DFT results

Sr$_2$Ca$_6$Ir in No. 225, zirconium dopant on a calcium site (Zr$_{\mathrm{Ca}}$), 1 in 24 by PET-OMAD-S (machine-learned potential) -> substitution energy 1.2 eV
ZnInLaTe2Se in Pm by HSE06 -> mean distance from Te to its nearest neighbour 2.801 Å, mean distance from Se to its nearest neighbour 2.754 Å
Sb2SSeTe in C2/m, sheet, 1 layer by rVV10 -> electron affinity 4.8 eV
ordered In$_{0.625}$Al$_{0.375}$Sb in No. 38, selenium dopant on an antimony site (Se$_{\mathrm{Sb}}$) (site 4 of 6), 1 in 16 by PBEsol -> substitution energy -0.3 eV
D022 TaAl$_3$ in No. 139, magnesium dopant on an aluminum site (Mg$_{\mathrm{Al}}$) (site 1 of 2), 1 in 27 by r2SCAN+rVV10 -> substitution energy 0.9 eV
Mo$_4$Cr$_3$ in No. 139, iron dopant on a chromium site (Fe$_{\mathrm{Cr}}$) (8-fold site), 1 in 15 by r2SCAN -> density of states within about 0.4 eV of the Fermi level 0.724 states/eV per atom, spin polarisation near the Fermi level 3.47 %, net spin moment of the cell 2.723 μB, largest spin moment on one atom 2.607 μB
GaAl2N3 in C2/m by DD-r2SCANH -> calculated widest gap near the Fermi level 4.955 eV, calculated gap between filled and empty levels 4.955 eV; vs measured: GaAl2N3 (alloy, P63mc): band gap = 4.87 eV (film, optical transmittance and reflectance)
CuGaAl in P4/nmm, (100) surface, 10.2 Å film by r2SCAN -> mean distance to the nearest neighbour 2.472 Å, distance between the film's outermost nuclei 8.227 Å, shortest distance between two atoms 2.463 Å
Sc$_5$Ru$_4$In in No. 123 by PET-MAD-S 1.6 (machine-learned potential) -> shear modulus (Hill average) 52.52 GPa, Young's modulus (Hill average) 135.1 GPa, elastic constant C11 226.0 GPa, elastic constant C12 47.99 GPa, elastic constant C13 66.81 GPa, elastic constant C33 145.6 GPa
ordered K$_2$Mg$_{0.5}$Cd$_{0.5}$Sn in No. 187, (11-20)-oriented surface, 5.2 Å film by r2SCAN -> surface energy 0.3 J/m²
CrVP$_2$O$_8$F$_2$ in No. 2 by HSE06 -> calculated gap between filled and empty levels 1.010 eV, largest spin moment on one atom 2.809 μB
La$_2$CuNiRu$_2$Ge$_4$ in No. 21 by PBEsol -> bulk modulus 119 GPa
Ta$_4$V$_2$MnCo$_5$ in No. 38 by PBEsol -> formation energy -0.3 eV per atom
ScCoBN in P4/nmm, (100) surface, 4.9 Å film by HSE06 -> work function 3.9 eV
Ca3Al2O6 in I4/mmm, (101) surface, 10.8 Å film by PBEsol -> surface energy 1.0 J/m²
Mo$_5$B$_2$As in No. 140 by WC (remark: doubtful: it includes the strain energy of another functional's geometry) -> formation energy -0.3 eV per atom